Calculated properties

Compound & Symmetry & Case & Method & Remark & Result & experimental value \\
\hline
cubic aluminum niobate & F-43m & - & BLYP & - & V/N 24.6 Å³ per atom & - \\
alpha-ThSi2-type LaSi2 & I41/amd & - & r2SCAN & without LO-TO splitting & highest-frequency Γ mode without LO–TO splitting 426 1/cm & - \\
tetragonal PtNi$_4$ & I4/m & - & AM05 & - & total magnetic moment per atom 0.59 μ_B/atom & - \\
orthorhombic Mg$_2$Cd$_3$Se$_2$Te$_3$ & Imm2 & - & r2SCAN & - & static k value 9.0 & - \\
chalcopyrite CdSnAs2 & I-42d & -1.5% biaxial strain in the (100) plane & r2SCAN & - & minimum optical phonon frequency ω$_{min}$ at the Γ point (imaginary modes negative) 42.12 1/cm & - \\
tetragonal germanium carbide & P4$_2$/mnm & - & HSE06 & - & V/N 12.4 Å³ per atom & - \\
monoclinic NaLiAu$_2$F$_8$ & C2/m & under biaxial strain of +3.6% in the (001) plane & WC & - & total energy per atom referenced to zero strain 8.108 meV/atom; direction-averaged in-plane stress σ$_{ip}$ (positive for tension) 2.419 GPa & - \\
Al4SbAs3 & Pm-3m & - & PBEsol & doubtful: the cell and its end members may not have kept one structure & formation energy referenced to the Fm-3m phases of AlAs and AlSb 53.26 meV/atom & - \\
VPbO2 & R-3m & - & r2SCAN & - & density of states within about 0.2 eV of the Fermi energy 0.500 states/eV per atom; average Fermi velocity 3.112 10⁵ m/s; spin polarization around the Fermi energy 85.27 %; maximum local spin moment 1.579 μB & - \\
monoclinic LaHS$_2$ & P2$_1$/m & -1% [100] uniaxial strain & PET-MAD-S 1.6 (machine-learned potential) & - & total energy per atom referenced to zero strain 0.368 meV/atom; uniaxial stress (+ tensile, − compressive) -0.559 GPa & - \\
rhombohedral Hf$_2$V$_3$Ni & R-3m & - & vdW-DF2 & - & ΔE$_f$ -0.17 eV per atom & - \\
tetragonal Ni$_2$AuCd & P4/mmm & -0.5% [100] uniaxial strain & LDA & - & density of states within about 0.2 eV of the Fermi energy 0.771 states/eV per atom; average Fermi velocity 3.395 10⁵ m/s; total energy per atom referenced to zero strain 0.127 meV/atom; uniaxial stress (+ tensile, − compressive) -0.268 GPa & - \\
tetragonal AgCuAl$_2$Te$_4$ & I-42m & - & PBEsol & doubtful & static k value 11.8 & - \\
orthorhombic Al$_5$Bi$_2$AsSe$_3$ & Pmm2 & - & r2SCAN & - & electron effective mass m* 0.17 mₑ & - \\
rhombohedral Ti$_3$Mo$_3$PdAl & R3 & - & PBEsol & doubtful & resistivity ρ at 300 K 196.9 μΩ cm & - \\
trigonal SrTa$_2$S$_6$ & P-31m & - & r²SCAN+D3(BJ) & doubtful: it includes the strain energy of another functional's geometry & ΔE$_f$ -1.45 eV per atom & - \\
hexagonal perovskite Ba$_5$Ta$_4$O$_{15}$ & - & - & PET-OMat-S (machine-learned potential) & - & V/N 14.9 Å³ per atom & volume 14.29 Å³/atom (298 K, diffraction) \\
trigonal Zn$_2$CuAl$_3$ & P-3m1 & - & MACE-MPA-0 (machine-learned potential) & - & minimum optical phonon frequency ω$_{min}$ at the Γ point (imaginary modes negative) 30.93 1/cm & - \\
trigonal TaWS$_3$Te & P3m1 & +3% [1-100] uniaxial strain & rVV10 & - & V/N 21.4 Å³ per atom & - \\
rhombohedral V$_2$W$_2$O$_{11}$ & R-3m & - & HSE06+D3 & - & density ρ 5.115 g/cc; mean NN distance 1.770 angstrom; a-axis length 5.384 angstrom; length of lattice vector c 25.04 angstrom; average of the 6 shortest interatomic distances from the V site 1.846 angstrom & - \\
tetragonal Sc$_2$TiNbGe$_2$ & P-4m2 & - & LDA+SOC & - & theoretical electronic band gap 0.00 eV & - \\
HfZr2Ru3 & P4/mmm & -3% uniaxial strain along [001] & MACE-MPA-0 (machine-learned potential) & without LO-TO splitting & highest-frequency Γ mode without LO–TO splitting 252 1/cm & - \\
trigonal Zr$_2$PtAl$_3$ & P3m1 & - & PBEsol & - & density of states within about 0.2 eV of the Fermi energy 0.668 states/eV per atom & - \\
rhombohedral Al$_7$N$_3$Sb$_4$ & R3 & same cell size and shape as Ga$_7$N$_3$Sb$_4$ & HSE06 & - & theoretical E$_g$ (direct) 1.485 eV & - \\
tetragonal HfTi$_4$MoN$_6$ & P4/mmm & - & HSE06 & - & theoretical electronic band gap 0.00 eV & - \\
orthorhombic AgSn$_2$ & Pnnm & - & r2SCAN & without LO-TO splitting & highest-frequency Γ mode without LO–TO splitting 168 1/cm & - \\
orthorhombic Mg$_3$O$_2$Se & Immm & - & PBEsol+D3(BJ) & doubtful & m$_h$* (harmonic average over directions) 0.433 mₑ & - \\
cubic Y$_2$CuAu & Fm-3m & same cell size and shape as Y$_2$CuGa & MS-PBEl & - & density of states within about 0.2 eV of the Fermi energy 0.546 states/eV per atom; average Fermi velocity 4.786 10⁵ m/s & - \\
tetragonal BaAg$_2$Sn$_2$ & I4/mmm & biaxially strained by +1.5% in the (100) plane, cell otherwise fixed & optB88-vdW & - & theoretical electronic band gap 0.00 eV & - \\
tetragonal MgHgTe$_2$ & I-42d & - & r2SCAN & - & minimum optical phonon frequency ω$_{min}$ at the Γ point (imaginary modes negative) 25.38 1/cm & - \\
orthorhombic manganese phosphide & Cmcm & - & HSE06 & - & ΔE$_f$ 0.64 eV per atom & MnP (Pnma): formation enthalpy -96.3 kJ/mol (powder) \\
EuMn2P2 & P-3m1 & - & PBEsol & - & density ρ 6.586 g/cc; mean NN distance 2.368 angstrom; a-axis length 3.744 angstrom; length of lattice vector c 6.725 angstrom; average of the 4 shortest interatomic distances from the P site 2.262 angstrom & - \\